Computed values

TiTaCu2 (space group Pmmm) was studied in r2SCAN, where its average volume per atom equals 14 Å³ per atom.
Within LDA, Heusler ScPd₂In (space group Fm3̄m) is found to have an average volume per atom of 16 Å³ per atom.
Within SevenNet-0 (machine-learned potential), cubic K₂SiF₆ (space group Fm3̄m) is found to have an average volume per atom of 16 Å³ per atom. Experiment gives K2SiF6 (Fm-3m) a volume of 14.99 Å³/atom (diffraction).
Within rigid-ion Morse (force field), rhombohedral ordered MgSi₀.₅Ge₀.₅O₃ (space group R3) is found to have an average volume per atom of 10 Å³ per atom.
2H-SnS₂ (P = 3 GPa) was studied in PBEsol+D3(BJ), where its average volume per atom equals 20 Å³ per atom.
Within r²SCAN+rVV10, wurtzite SiC ((101̄0) in-plane biaxial strain of -0.5%) is found to have an average volume per atom of 10 Å³ per atom. Measurements on unstrained SiC (P63mc) find a volume of 10.34 Å³/atom (diffraction).
Within PBEsol, O3-NaScO₂ ((0001) in-plane biaxial strain of +1%) is found to have an average volume per atom of 12 Å³ per atom. Measurements on unstrained NaScO2 (R-3m) find a volume of 11.77 Å³/atom (diffraction).
rhombohedral B₂AsSb (space group R3m) was studied in rSCAN, where its average volume per atom equals 16 Å³ per atom.
Within PBE, B1 SrTe is found to have an average volume per atom of 38 Å³ per atom.
BN (space group F-43m) (-1.2% uniaxial strain along [110]) was studied in LDA, where its average volume per atom equals 6 Å³ per atom. In experiments on unstrained BN (F-43m), the volume is 5.91 Å³/atom (diffraction).
fluorite-type AuAl₂ (P = 5 GPa) was studied in PBEsol, where its average volume per atom equals 17 Å³ per atom. Measurements on AuAl2 (Fm-3m) at ambient pressure find a volume of 18.00 Å³/atom (diffraction).
Within PET-MAD-S 1.6 (machine-learned potential), rock-salt HfC (space group Fm-3m) (at 16 GPa) is found to have an average volume per atom of 12 Å³ per atom.